DFT results

SnS, sheet
functional: r2SCAN
remark: doubtful: it relaxed to a cell whose proportions differ from the given one's by over 8%; without LO-TO splitting
highest zone-center phonon frequency: 314 cm⁻¹

trigonal Te
functional: PBE+D3(BJ)
remark: without LO-TO splitting
highest zone-center phonon frequency: 128 cm⁻¹
measured: highest zone-centre phonon = 141 cm⁻¹ (Raman at room temperature)

hexagonal ZnS, input structure: wurtzite (B4)
functional: PBE
remark: without LO-TO splitting
highest zone-center phonon frequency: 321 cm⁻¹
measured: ZnS (F-43m): highest zone-centre phonon = 276.9 cm⁻¹ (inelastic neutron scattering at room temperature)

hexagonal AlCu (P-6m2, No. 187), -0.75% axial strain in the [0001] direction
functional: EAM (force field)
remark: without LO-TO splitting
highest zone-center phonon frequency: 306 cm⁻¹

hcp Mg, +3% biaxial strain in (10-10), no Poisson relaxation
functional: PBE
remark: without LO-TO splitting
highest zone-center phonon frequency: 234 cm⁻¹
measured: unstrained Mg (hcp, P63/mmc): highest zone-centre phonon = 7.23 THz (290 K, Γ3+ mode, from force-constant fit to measured phonon data)

NaZnP (P63mc), on the lattice of NaSnP
functional: PBEsol
remark: without LO-TO splitting
highest zone-center phonon frequency: 369 cm⁻¹

tetragonal AlY₄N₅ (I4/mmm, No. 139)
functional: SevenNet-0 (machine-learned potential)
remark: without LO-TO splitting
highest zone-center phonon frequency: 758 cm⁻¹

tetragonal InScYN₃ (I4mm, No. 107), +1% equibiaxial strain in (100)
functional: PET-OMAD-S (machine-learned potential)
remark: without LO-TO splitting
highest zone-center phonon frequency: 569 cm⁻¹